- breithauptite (NiSb): derived from a Pourbaix diagram (r2SCAN, with tabulated energies of ions and oxides) highest energy above the Pourbaix hull per Ni atom at pH 14 for potentials from −0.2 to 0.2 V 0.21 eV